Within vdW-DF2, scandium oxyiodide (C2/m) is found to have a mean atomic volume of 24.3 Å³/atom. Within HSE06 hybrid DFT, CdIr2Nb (P4/mmm) is found to have a mean atomic volume of 16.3 Å³/atom. Nb6AlSn (Pm-3) was studied in DFT (PBEsol), where its mean atomic volume equals 17.6 Å³/atom. SrCO3 (Imm2) was studied in rMS-RPBEl, where its mean atomic volume equals 14.7 Å³/atom. Experiment gives SrCO3 (Pnma) a volume of 12.76 Å³/atom (diffraction). Ge3Si2Sn (Cm) (+2% biaxial strain parallel to (001)) was studied in GFN1-xTB (tight binding), where its mean atomic volume equals 25.0 Å³/atom. As2Se3 (P-3m1) was studied in r2SCAN+rVV10, where its mean atomic volume equals 23.4 Å³/atom. In experiments on As2Se3 (P21/c), the volume is 25.93 Å³/atom (diffraction). AgAl2Hf2Ni3 (P-4m2) was studied in optB86b-vdW, where its mean atomic volume equals 14.8 Å³/atom. Rb4HClBr2 (P2/m) was studied in DFT (PBEsol), where its mean atomic volume equals 35.7 Å³/atom. Ba4P2S (Cmce) was studied in r2SCAN+D3(BJ)-ATM, where its mean atomic volume equals 38.0 Å³/atom. Within DFT (PBEsol), GaRuSr2 (R3m) (+1.5% biaxial strain parallel to (0001)) is found to have a mean atomic volume of 32.4 Å³/atom. Within r2SCAN meta-GGA, Sc4Al3N7 (R3m) is found to have a mean atomic volume of 10.0 Å³/atom. Within r2SCAN meta-GGA, CdPb2S2Se (Cm) (+1% biaxial strain parallel to (001)) is found to have a mean atomic volume of 27.2 Å³/atom. ordered SnSSe0.5Te0.5 (P3m1) (ε_[1-100] = +1%, uniaxial) was studied in vdW-DF-cx, where its mean atomic volume equals 25.9 Å³/atom. Al2Sn4O11 (P-1) was studied in SevenNet-l3i5+D3(BJ) (machine-learned potential), where its mean atomic volume equals 12.8 Å³/atom. BaY3Pd (Pm-3m) was studied in AM05, where its mean atomic volume equals 34.0 Å³/atom. Mn3Pt2 (P4/mmm) was studied in r2SCAN meta-GGA (remark: not the ground state; doubtful), where its mean atomic volume equals 15.1 Å³/atom. GePd2 (P4/nmm) was studied in PET-OMat-S (machine-learned potential), where its mean atomic volume equals 15.9 Å³/atom. Au5Cr2Pt (I4/mmm) was studied in HSE06 hybrid DFT, where its mean atomic volume equals 16.7 Å³/atom. Al2B2GaP5 (Cm) (ε_[010] = +1.5%, uniaxial) was studied in DFT-LDA, where its mean atomic volume equals 16.2 Å³/atom. Within PET-MAD-S 1.6 (machine-learned potential), GeSi2 (I41/amd) (at 1.5 gigapascals) is found to have a mean atomic volume of 20.6 Å³/atom. BaPdO3 (P63mc) (+1.2% uniaxial strain along [11-20]) was studied in r2SCAN meta-GGA, where its mean atomic volume equals 15.2 Å³/atom. Within HSE06 hybrid DFT, CoCuPd (Imm2) (remark: doubtful: it relaxed to a cell whose proportions differ from the given one's by over 8%) is found to have a mean atomic volume of 13.4 Å³/atom. SrCaF2Br2 (P-1) was studied in SevenNet-0 (machine-learned potential), where its mean atomic volume equals 27.0 Å³/atom. B2 RhSc was studied in DFT (PBEsol), where its mean atomic volume equals 16.2 Å³/atom. Experimentally, it has a volume of 16.45 Å³/atom (diffraction). Within r2SCAN meta-GGA, luzonite-type In0.25Ga0.75N (ε_[110] = +1%, uniaxial) is found to have a mean atomic volume of 12.5 Å³/atom. B3N2P (I-4m2) (ε_[110] = -1.6%, uniaxial) was studied in GFN1-xTB (tight binding), where its mean atomic volume equals 7.7 Å³/atom. Within r2SCAN+D4, K2InI5 (C2) is found to have a mean atomic volume of 48.7 Å³/atom. Within r2SCAN+D3(BJ)-ATM, Cs3FrI4 (Cmmm) is found to have a mean atomic volume of 58.5 Å³/atom. Within DFT (PBEsol), KNb2O6Sr (P4/mmm) is found to have a mean atomic volume of 12.8 Å³/atom. Cs2GeHgSe4 (I-42m) (ε_[110] = -1.2%, uniaxial) was studied in PET-OMAD-S (machine-learned potential), where its mean atomic volume equals 31.2 Å³/atom. Within DFT (PBEsol), CuMg2Pt3Zn6 (Imm2) is found to have a mean atomic volume of 15.6 Å³/atom. Within r2SCAN meta-GGA, ordered MgSi0.5Ge0.5As2 (I-4) is found to have a mean atomic volume of 24.0 Å³/atom.